First-principles data

| Compound | Space group | System | Functional | Calculated E$_g$ (direct) [eV] | experiment |
|---|---|---|---|---|---|
| K2HF | P4/mmm | +2% biaxial strain in the (110) plane | GW (G0W0@PBE) | 7.207 | - |
| ordered GaTe₀.₅Se₀.₂₅S₀.₂₅ | P3m1 | - | DFT-LDA | 0.457 | - |
| MoSe$_2$Te$_2$W | P3m1, trigonal | biaxial ε$_∥$ = -2%, (0001) plane | optB88-vdW | 1.190 | - |
| S | P3$_1$21, trigonal | - | HSE06+D3(BJ) | 3.178 | - |
| ordered ZnS$_{0.5}$Se$_{0.5}$ | P-4m2, tetragonal | biaxial ε$_∥$ = +1%, (001) plane | HSE06@PBE | 2.491 | - |
| Al$_3$As$_2$GaP$_2$ | Pmm2, orthorhombic | - | GW (G0W0@PBE) | 2.081 | - |
| PtSSe$_3$Zr | - | two-dimensional structure, biaxial in-plane strain ε = +0.75% | GGA-PBEsol | 0.995 | - |
| Rb4GaVF12 | P-3m1 | +1.5% uniaxial strain along [0001] | HSE | 2.831 | - |
| GeO$_6$Si$_2$ | C2, monoclinic | biaxial ε$_∥$ = -1%, (001) plane | GGA-PBEsol | 4.856 | - |
| Hf2Sn2PtSe10 | P3m1 | - | HSE | 1.528 | - |
| GeHfSe$_8$Zr$_2$ | P-42m, tetragonal | - | PBE0@PBE | 2.066 | - |
| low cristobalite (O$_2$Si) | - | under uniaxial strain of +1% in the [001] direction | HSE06@PBE | 7.396 | unstrained O2Si (P42/mnm): optical gap = 8.75 eV (single crystal, 290 K, optical absorption threshold) |
| ordered Mg$_{0.5}$Zn$_{0.5}$O | P-4m2, tetragonal | - | rSCAN | 2.508 | Mg0.5Zn0.5O (alloy, P63mc): band gap = 4.5 eV (film) |
| potassium lithium bismuth oxide (KLiBi$_2$O$_6$) | R3, rhombohedral | - | revPBE+D3(BJ) | 0.310 | - |
| scandium indium nitride (Sc$_2$InN$_3$) | P-3m1, trigonal | - | GW (G0W0@PBE) | 3.218 | - |
| pyrite-type MgTe2 | Pa-3 | +3% biaxial strain in the (111) plane, other dimensions held | GGA-PBEsol | 1.138 | - |
| ordered Sc$_{0.5}$In$_{0.5}$N | Pmm2, orthorhombic | biaxial ε$_∥$ = +0.75%, (001) plane | SCAN | 1.852 | - |
| LaAlO3 | Imma | +3.6% biaxial strain in the (001) plane, other dimensions held | HSE06@PBE | 5.628 | unstrained LaAlO3 (R-3c): band gap = 5.6 eV (single crystal, optical measurement) |
| barium iron hafnium oxide (BaFe$_2$HfO$_6$) | R3, rhombohedral | - | PBE+U | 2.127 | - |
| cadmium selenide (CdSe) | P6$_3$mc, hexagonal | - | HSE06@PBE | 1.237 | CdSe (α, P63mc): band gap = 1.74 eV (298 K) |
| Tl3AsSe3 | R3m | - | GGA-PBE | 0.768 | band gap = 1.3 eV |
| ordered Mg$_{0.2}$Zn$_{0.8}$Se | R3m, rhombohedral | - | GGA-PBE | 1.284 | - |
| diopside (CaMgO$_6$Si$_2$) | - | under uniaxial strain of +0.75% in the [010] direction | PBE0@PBE | 7.508 | - |
| rutile GeO$_2$ | - | sheared by +4.5% between the [110] and [001] axes | GW (G0W0@PBEsol) | 3.078 | unstrained GeO2 (rutile, P42/mnm): band gap = 4.68 eV |